Calculated properties

Q: What does B3LYP give for Ba₄B₁₁O₂₀F [Cmc2₁]?
A: The calculated bandgap is 6.79 eV.

Q: What does MS2 give for matlockite-type SrClF?
A: The enthalpy of formation is -3.34 eV per atom.

Q: What does r²SCAN+rVV10, corrected for spin-orbit coupling give for orthorhombic PtGe?
A: The enthalpy of formation is -0.44 eV per atom.
Experiment gives it a formation enthalpy of -90.79 kJ/mol, or -0.4705 eV/atom (direct synthesis calorimetry).

Task: estimate the r2SCAN meta-GGA result for green phase BaGd₂CuO₅.
Answer: enthalpy of formation -2.91 eV per atom

Task: estimate the OFR2 result for C15 TaCo₂.
Answer: spin moment at the Co site 0.38 Bohr magnetons

Task: estimate the DFT (PBE) result for hexagonal ReB₂ [P6₃/mmc].
Answer: enthalpy of formation -0.43 eV per atom

Task: estimate the revTPSS result for orthorhombic BaI₂ [Pnma].
Answer: atomic volume 42.4 Å^3/atom
As measured, it has a volume of 42.18 Å³/atom (diffraction).

Q: What does HSEsol give for Ca₃WO₆ [P2₁/c]?
A: The atomic volume is 12.5 Å^3/atom.
In the lab, it shows a volume of 12.91 Å³/atom (diffraction).

Q: What does HSE06 hybrid DFT give for Ti4Ni2O [Fd-3m]?
A: The elastic constant C33 is 312 GPa, the elastic constant C44 is 114 GPa and the elastic constant C66 is 114 GPa.

Task: estimate the AM05 result for Tm2ZnS4 [Pnma].
Answer: a 13.246 Å, b 7.714 Å and lattice constant c 6.208 Å
Experimentally, Tm2ZnS4 (Pnma) has a = 13.308, b = 7.769, c = 6.285 Å (diffraction, on the paper's own axes).

Q: What does revPBE give for orthorhombic Al₂W₃O₁₂ (remark: the highest polar mode's)?
A: The zone-centre transverse optical phonon frequency is 1003 cm^-1.

Q: What does RPBE give for Bi₄O₃(BO₃)₂ [P2₁/c] (remark: it relaxed far from the starting structure)?
A: The a is 11.561 Å, the b is 6.937 Å, the lattice constant c is 11.616 Å and the angle between the a and c axes is 90.28 deg.

Q: What does HSE06 with spin-orbit coupling give for rock-salt NaF [Fm3̄m] (structure from r2SCAN relaxation)?
A: The calculated smallest direct gap is 8.61 eV.
In the lab, it shows a band gap of 11.5 eV (approximate).

Task: estimate the r2SCAN meta-GGA result for ottemannite Sn₂S₃ [Pnma].
Answer: calculated smallest direct gap 1.13 eV

Q: What does r²SCAN+rVV10 give for Pb₄(BO₃)₂(SO₄) [P2₁/c]?
A: The cohesive energy is 5.17 eV per atom.

Task: estimate the PBE+U result for yttrium iron garnet (Y₃Fe₅O₁₂).
Answer: spin moment at the Fe site 3.87 Bohr magnetons
When it is measured, the ordered moment is 3.75 μB (garnet, for Fe, octahedral (a) site, polarized neutron diffraction).

Q: What does an optimally tuned hybrid with spin-orbit coupling give for LiBa4Ga5Se12 [P-421c] (on the r2SCAN+rVV10 structure)?
A: The calculated smallest direct gap is 3.51 eV.

Task: estimate the CAM-B3LYP result for c-Zr3N4 [I-43d] (on the r2SCAN structure).
Answer: calculated bandgap 4.39 eV
In experiments on Zr3N4 (I-43d), the band gap is 1.6 eV (cubic Th3P4 type, direct; spectroscopy combined with theory, soft X-ray spectroscopy).

Task: estimate the B3LYP result for LiEuPSe4 [Ama2] (on the r2SCAN+rVV10 structure).
Answer: calculated bandgap 1.60 eV
In the lab, it shows an optical gap of 2.0 eV (at an unstated temperature).

Task: estimate the r²SCAN with independent particles and HSE06's gap result for rock-salt SrO [Fm3̄m] (structure from r2SCAN relaxation).
Answer: ion-clamped dielectric constant 3.33
Experiment gives it an electronic permittivity of 3.45 (rock-salt).

Task: estimate the BLYP result for layered perovskite Nd₂Ti₂O₇ (remark: 4f levels left out).
Answer: calculated smallest direct gap 3.06 eV

Task: estimate the G0W0@r²SCAN result for rhombohedral CsGeBr3 [R3m] (on the r2SCAN+rVV10 structure).
Answer: calculated bandgap 2.24 eV

Q: What does DFT (PBEsol) give for B2 TiCo?
A: The bulk modulus B is 181 GPa.
As measured, TiCo (Pm-3m) has a bulk modulus of 154 GPa.

Q: What does rVV10 give for B1 LiF?
A: The longitudinal wave velocity vl is 7.36 km s⁻¹, the shear-wave speed is 4.42 km s⁻¹ and the Debye temp. is 719 K.
When it is measured, the longitudinal speed of sound is 7.16 km/s, the transverse speed of sound is 4.308 km/s (rock salt, 298 K, adiabatic, Hill average from single-crystal constants, ultrasonic pulse) and the Debye temperature is 730 K.